First-principles data

Task: estimate the AM05 result for Pd4SrO8 (space group R-3m) (-3% biaxial strain in the (0001) plane).
Answer: energy relative to the unstrained cell 16.74 meV/atom and mean in-plane stress, positive in tension -6.194 GPa

Q: What does MS0 give for InNiY (space group P-62m)?
A: The density of states within about 0.2 eV of the Fermi level is 0.760 states/eV per atom.

Task: estimate the HSE06 result for Al5AgCu4 (space group P4/mmm) (+2.4% uniaxial strain along [110]).
Answer: density of states within about 0.2 eV of the Fermi level 0.258 states/eV per atom and uniaxial stress, positive in tension 3.295 GPa

Task: estimate the PET-MAD-S 1.6 (machine-learned potential) result for Sn2AsP (space group Amm2).
Answer: lowest optical phonon at the zone centre (negative if imaginary) 41.64 cm⁻¹

Task: estimate the MACE-MPA-0 (machine-learned potential) result for AlGaHf6 (space group P-6m2).
Answer: shear modulus (Hill average) 41.60 GPa, Young's modulus (Hill average) 111.2 GPa, elastic constant C11 171.8 GPa, elastic constant C12 114.9 GPa, elastic constant C13 71.17 GPa and elastic constant C33 168.9 GPa

Task: estimate the HSE06 result for ScLu2O2 (space group I4/mmm) (on the lattice of Lu2BiO2).
Answer: density of states within about 0.2 eV of the Fermi level 0.816 states/eV per atom

Q: What does PET-MAD-S 1.6 (machine-learned potential) give for Pb2In8AsP3 (space group Pm)?
A: The volume is 25 Å³/atom.

Q: What does LDA give for Pb4GeSe5 (space group I4)?
A: The electron effective mass is 0.32 m_e.

Task: estimate the HSE06 result for NbCo (space group Pm-3m).
Answer: calculated band gap 0.0 eV

Q: What does PBEsol give for FeLaSe3 (space group Pnma) (spins alternating (110) planes)?
A: The volume is 22 Å³/atom.

Task: estimate the r2SCAN result for SnCr2Ag2S6 (space group C2/m) (C2/m order with 33% unlike pairs).
Answer: magnetic moment 0.5 μB/atom

Q: What does HISS give for LiIrSn2O6 (space group R3)?
A: The calculated smallest direct gap is 3.108 eV.

Task: estimate the TM result for tungsten diphosphide (space group Cmc2_1) (+3.6% shear strain between [100] and [001]).
Answer: density of states within about 0.2 eV of the Fermi level 0.181 states/eV per atom

Task: estimate the BLYP result for Sn4Pd3Co (space group P-3m1) (on the lattice of CoCu3Sn4).
Answer: density of states within about 0.2 eV of the Fermi level 0.454 states/eV per atom

Task: estimate the HISS result for PbSnS2 (space group Amm2) (+2% biaxial strain in the (001) plane, other dimensions held).
Answer: hole mass (harmonic mean over directions) 0.238 m_e

Task: estimate the LDA result for Ta2HfC (space group Cmmm) (Cmmm order with 67% unlike pairs).
Answer: density of states within about 0.4 eV of the Fermi level 0.519 states/eV per atom

Q: What does PBEsol give for gadolinium oxide chloride (space group P4/nmm) (-3% uniaxial strain along [001])?
A: The mean transverse strain is 0.969 %.

Task: estimate the r2SCAN result for Bi2Zn2O7 (space group C2/m).
Answer: formation energy -1.0 eV/atom

Task: estimate the PET-OMat-S (machine-learned potential) result for SnSr3H2 (space group Cmcm).
Answer: formation energy -0.6 eV/atom

Q: What does r2SCAN give for Sn4LiKBr10 (space group I422)?
A: The hole mass (harmonic mean over directions) is 1.343 m_e.

Q: What does HSE06 give for OsRbCsO4 (space group I-4)?
A: The volume is 28 Å³/atom.

Q: What does SCAN+rVV10 give for fergusonite lanthanum orthoniobate (space group C2/c) (remark: doubtful: the cell's symmetry or starting geometry may have kept it from a lower structure)?
A: The calculated band gap is 4.6 eV.
When it is measured, the optical gap is 4.35 eV (from a fit that allows for excitons, at an unstated temperature, by diffuse reflectance, on a powder).

Q: What does SevenNet-0 (machine-learned potential) give for Y2PrMg5 (space group I4/mmm)?
A: The formation energy is -0.1 eV/atom.

Task: estimate the HSE06 result for Si4H8N2S2 (space group C2/c) (-1% biaxial strain in the (100) plane).
Answer: calculated band gap 4.3 eV

Q: What does DD-r2SCANH give for In2BaO4 (space group R-3m) (on the lattice of BaBi2O4)?
A: The calculated band gap is 2.6 eV.
In the lab, unstrained In2BaO4 (monoclinic, P21/c) shows a band gap of 2.8 eV (powder, diffuse reflectance).

Task: estimate the r2SCAN result for SnNb3Ge5 (space group C2).
Answer: calculated band gap 0.0 eV

Task: estimate the PET-OMat-S (machine-learned potential) result for Ba2IrCuAl4 (space group Amm2).
Answer: volume 24 Å³/atom

Task: estimate the r2SCAN result for Al4CuPtBa2 (space group Amm2).
Answer: formation energy -0.6 eV/atom

Task: estimate the MS-B86bl result for GaCu2PdSc4 (space group R-3m) (remark: doubtful: it includes the strain energy of another functional's geometry).
Answer: formation energy -0.6 eV/atom

Task: estimate the HSE06 result for Pb7Nb10 (space group P-31m) (remark: without LO-TO splitting).
Answer: highest zone-center phonon 241 cm-1

Task: estimate the r2SCAN+rVV10 result for carbon diselenide (space group P4_2/mnm) (at 6 GPa).
Answer: volume 22 Å³/atom

Task: estimate the EAM (force field) result for W6Ta2Ti (space group P-31m) (remark: without LO-TO splitting).
Answer: highest zone-center phonon 280 cm-1